Computed values

ordered InP0.5As0.25Sb0.25 in R3m, #160 by r2SCAN0 -> calculated band-gap energy 0.5 eV
AlB5P6 in Cm, #8, uniaxially strained by +1.6% along [100], zero transverse strain by HSE06@PBE -> calculated band-gap energy 1.8 eV
rutile TiO2 in P42/mnm, +2% uniaxial strain along [001] by DFT-PBEsol -> calculated band-gap energy 1.8 eV; vs experimental value: unstrained TiO2 (rutile, P42/mnm): band gap = 3.0 eV
ZrNbCN in R3m, #160, 2.5 GPa by LAK -> calculated band-gap energy 0.0 eV
HfZr3O8 in I-42m, at 3 GPa by HSE06@PBE -> calculated band-gap energy 6.2 eV
ordered Zr0.5Ti0.5O2 in Pc, #7, +0.75% [100] uniaxial strain by DFT-PBE -> calculated band-gap energy 2.9 eV; vs experimental value: unstrained Zr0.5Ti0.5O2 (alloy, Pbcn): band gap = 3.65 eV (diffuse reflectance at room temperature)
zhangpeishanite (BaFCl) by HSE06@PBE -> calculated band-gap energy 6.9 eV
NiCoPd2 in P3m1, #156 by revTPSS -> calculated band-gap energy 0.0 eV
Ge2PBr, freestanding sheet by DFT (LDA) -> calculated band-gap energy 1.1 eV
Pd3Ni4Pt4Si5 in Pm, #6, strained +1.5% in shear between [010] and [001] by DFT-r2SCAN -> calculated band-gap energy 0.0 eV
HfZrTi2O8 in Pmm2 by r2SCAN+rVV10 -> calculated band-gap energy 2.6 eV
SnSi5Ge6 in C2, #5, -2% biaxial strain parallel to (010) by DFT-PBEsol -> calculated band-gap energy 0.2 eV